Task: estimate the r2SCAN+rVV10 result for Tl2TeO6 (P321, trigonal).
Answer: atomic volume 13 Å³/atom

Task: estimate the r2SCAN+rVV10 result for ZrK2P2 (Ibam, orthorhombic).
Answer: atomic volume 32 Å³/atom

Q: What does r²SCAN give for K4BaP2S (I4/mcm)?
A: The atomic volume is 30 Å³/atom.

Q: What does r2SCAN+rVV10 give for BaBr2 (P-3m1, trigonal)?
A: The atomic volume is 41 Å³/atom.
In experiments on BaBr2 (Pnma), the volume is 33.90 Å³/atom (diffraction).

Q: What does r²SCAN give for Hf2Sc2O7 (Amm2, orthorhombic)?
A: The atomic volume is 12 Å³/atom.

Q: What does r2SCAN+rVV10 give for TiHfSb (I4/mmm, tetragonal)?
A: The atomic volume is 20 Å³/atom.

Task: estimate the HSE result for TaAgO3 (P4/mbm, tetragonal).
Answer: atomic volume 12 Å³/atom
Experimentally, TaAgO3 (R3c) has a volume of 12.10 Å³/atom (diffraction).

Q: What does r²SCAN give for Ba4BeO3Te2 (P63/mmc)?
A: The atomic volume is 30 Å³/atom.

Task: estimate the r²SCAN result for Rh2O3 (Pbca, orthorhombic).
Answer: atomic volume 10 Å³/atom

Q: What does r2SCAN+rVV10 give for Na2GeBr4 (Fmm2, orthorhombic)?
A: The atomic volume is 29 Å³/atom.

Task: estimate the r2SCAN+D4 result for BiCl3 (Pnma, orthorhombic).
Answer: atomic volume 27 Å³/atom
When BiCl3 (Pna21) is measured, the volume is 27.58 Å³/atom (diffraction).

Q: What does r²SCAN give for Ru3NbB (Pm-3m, cubic)?
A: The atomic volume is 13 Å³/atom.